Formula; Symmetry; Case; experiment; Theory; Remark; Result
trigonal TaSi7C8; No. 156; -; -; PET-OMat-S (machine-learned potential); -; "shear modulus (VRH average) 116.3 GPa; VRH Young's modulus 293.2 GPa; elastic constant C11 430.3 GPa; elastic constant C12 95.71 GPa; elastic constant C13 76.48 GPa; elastic constant C33 476.1 GPa"
L12 Fe3Pt; No. 221; -; -; EAM (force field); -; "shear modulus (VRH average) 36.02 GPa; VRH Young's modulus 100.5 GPa; elastic constant C11 170.1 GPa; elastic constant C12 153.4 GPa; elastic constant C44 84.20 GPa; Poisson's ratio (Voigt–Reuss–Hill average) 0.395"
calcite-type indium borate; -; -; -; PET-OMat-S (machine-learned potential); -; "shear modulus (VRH average) 69.93 GPa; VRH Young's modulus 181.4 GPa; elastic constant C11 298.7 GPa; elastic constant C12 121.9 GPa; elastic constant C13 95.48 GPa; elastic constant C33 175.7 GPa"
zinc-blende cadmium selenide; -; -; "CdSe (F-43m): Young's modulus = 53 GPa (film, on GaSb (211)B substrate, nanoindentation); CdSe (P63mc): shear modulus = 15.3 GPa"; PBE+D3; -; "shear modulus (VRH average) 14.08 GPa; VRH Young's modulus 38.65 GPa; elastic constant C11 61.01 GPa; elastic constant C12 45.61 GPa; elastic constant C44 21.06 GPa"
monoclinic Pt2Ni2GeSi3; No. 6; -; -; PET-OMat-S (machine-learned potential); -; "shear modulus (VRH average) 56.24 GPa; VRH Young's modulus 150.7 GPa"
hexagonal ScCdGe; No. 186; -; -; PET-OMAD-S (machine-learned potential); -; "shear modulus (VRH average) 22.47 GPa; VRH Young's modulus 61.67 GPa; elastic constant C11 111.5 GPa; elastic constant C12 95.99 GPa; elastic constant C13 51.34 GPa; elastic constant C33 111.1 GPa"
monoclinic ScGaAl2N4; No. 6; -; -; PET-OMat-S (machine-learned potential); -; "shear modulus (VRH average) 82.53 GPa; VRH Young's modulus 212.7 GPa; Poisson's ratio (Voigt–Reuss–Hill average) 0.289; longitudinal wave velocity of the polycrystalline aggregate 8.412 km s⁻¹; polycrystalline shear wave velocity 4.586 km s⁻¹; Debye temperature derived from elastic moduli 667.3 K"
monoclinic InGaScAlS6; No. 8; -; -; SevenNet-0 (machine-learned potential); -; "shear modulus (VRH average) 21.21 GPa; VRH Young's modulus 56.76 GPa; Poisson's ratio (Voigt–Reuss–Hill average) 0.338; longitudinal wave velocity of the polycrystalline aggregate 4.900 km s⁻¹; polycrystalline shear wave velocity 2.424 km s⁻¹; Debye temperature derived from elastic moduli 295.3 K"
silicon; -; -; shear modulus = 66.7 GPa (298 K, Voigt-Reuss-Hill average), Young's modulus = 170 GPa (single crystal, bulk value), C11 = 165.7 GPa (diamond cubic, single crystal, 300 K, picosecond acoustics phonon imaging), C12 = 63.9 GPa (diamond, single crystal, pure), C44 = 80.36 GPa; PBEsol; -; "shear modulus (VRH average) 60.91 GPa; VRH Young's modulus 150.2 GPa; elastic constant C11 155.7 GPa; elastic constant C12 62.75 GPa; elastic constant C44 72.99 GPa"
S; P3221; -; "S (Fddd): Young's modulus = 19.5 GPa; S (orthorhombic, Fddd): shear modulus = 5.3 GPa (single crystal, 298 K, isotropic aggregate value)"; PBE+D3(BJ); -; "shear modulus (VRH average) 10.86 GPa; VRH Young's modulus 27.32 GPa; elastic constant C11 17.02 GPa; elastic constant C12 6.18 GPa; elastic constant C13 14.53 GPa"
trigonal Mn2ZnTe3; No. 164; -; -; MACE-MPA-0 (machine-learned potential); -; "shear modulus (VRH average) 24.16 GPa; VRH Young's modulus 61.98 GPa; elastic constant C11 79.26 GPa; elastic constant C12 28.49 GPa; elastic constant C13 33.91 GPa; elastic constant C33 76.18 GPa"
GaAs; Pa-3; on the lattice of InAs; "unstrained GaAs (F-43m): shear modulus = 47 GPa (polycrystal, 298 K), Young's modulus = 116 GPa; unstrained GaAs (sphalerite, F-43m): Poisson's ratio = 0.29"; LDA; doubtful: the k-mesh, or the interpolation on it, may be too coarse; "shear modulus (VRH average) 23.97 GPa; VRH Young's modulus 54.70 GPa; elastic constant C11 53.55 GPa; elastic constant C12 11.35 GPa; elastic constant C44 26.09 GPa; Poisson's ratio (Voigt–Reuss–Hill average) 0.141"